| Formula | Symmetry | Case | measured | Theory | Volume [Å³/atom] |
|---|---|---|---|---|---|
| BaAl$_2$TeI$_6$ | No. 1 | - | - | r2SCAN meta-GGA | 44.2 |
| Pt$_2$Bi$_3$Te | No. 156 | - | - | r2SCAN meta-GGA | 27.2 |
| AgO | No. 15 | - | AgO (P21/c): volume 13.33 Å³/atom (diffraction) | r²SCAN+rVV10 | 13.3 |
| Y$_2$ScSi$_2$ | No. 127 | - | - | r²SCAN+rVV10 | 22.1 |
| Ba2Au3Ge5 | Ibam | - | - | r2SCAN meta-GGA | 22.8 |
| SmCo2P2 | I4/mmm | - | - | r2SCAN meta-GGA | 14.3 |
| Ba$_3$TaCuAs$_4$ | No. 19 | - | - | HSE06 hybrid DFT | 29.3 |
| SrPbSn | No. 63 | - | - | r²SCAN+rVV10 | 31.4 |
| LiBF$_4$ | No. 121 | - | LiBF4 (P3121): volume 12.67 Å³/atom (200 K, diffraction) | r2SCAN meta-GGA | 10.3 |
| orthorhombic AlGaSi2Sr2 | Pmm2 | - | - | r2SCAN meta-GGA | 24.4 |
| ScMoAs | Pnma | - | - | r2SCAN meta-GGA | 17.1 |
| Li2Ti2CO2 | R-3m | - | - | r2SCAN meta-GGA | 9.0 |
| Heusler Pd$_2$MnAl | - | - | - | r2SCAN meta-GGA | 14.5 |
| PdAlO2 | R-3m | - | - | GGA-PBE | 10.7 |
| Ac$_4$AsSe$_3$ | No. 221 | - | - | GGA-PBEsol | 30.7 |
| CsAuCd$_4$As$_2$ | No. 166 | - | - | r2SCAN meta-GGA | 28.3 |
| Li3P | Fm-3m | - | Li3P (P63/mmc): volume 14.63 Å³/atom (167 K, diffraction) | r2SCAN meta-GGA | 13.0 |
| GeTe | No. 166 | no spin | GeTe (Fm-3m): volume 27.27 Å³/atom (diffraction) | r²SCAN+rVV10 | 28.5 |
| WB$_2$Se$_2$S$_2$ | No. 156 | - | - | rev-vdW-DF2 | 16.7 |
| LiBiS$_2$ | No. 164 | - | - | r²SCAN+D4 | 21.3 |
| CoSc$_7$Cl$_{12}$ | No. 148 | - | - | r²SCAN+rVV10 | 22.7 |
| RbPd$_2$Bi$_2$ | No. 139 | - | - | r2SCAN meta-GGA | 28.6 |
| NaZnP | P4/nmm | - | - | r2SCAN meta-GGA | 18.6 |
| BaRe$_2$O$_8$ | No. 164 | - | - | r2SCAN meta-GGA | 18.6 |
| KSn$_2$F$_5$ | No. 139 | - | - | r²SCAN+rVV10 | 16.4 |
| Th$_2$MgTe | No. 225 | - | - | GGA-PBEsol | 27.8 |
| Re$_3$BeAlSi$_4$ | No. 107 | - | - | HSE06 hybrid DFT | 12.6 |
| KNaNb$_2$O$_6$ | No. 146 | - | - | r2SCAN meta-GGA | 12.7 |
| YThC$_4$ | No. 123 | - | - | r2SCAN meta-GGA | 14.8 |
| LiBO$_2$ | No. 167 | - | LiBO2 (P21/c): volume 9.26 Å³/atom (diffraction) | r2SCAN meta-GGA | 9.0 |
| CaSb$_2$S$_4$ | No. 166 | - | - | r2SCAN meta-GGA | 25.0 |
| LiPd$_2$CuH | No. 123 | - | - | r2SCAN meta-GGA | 11.4 |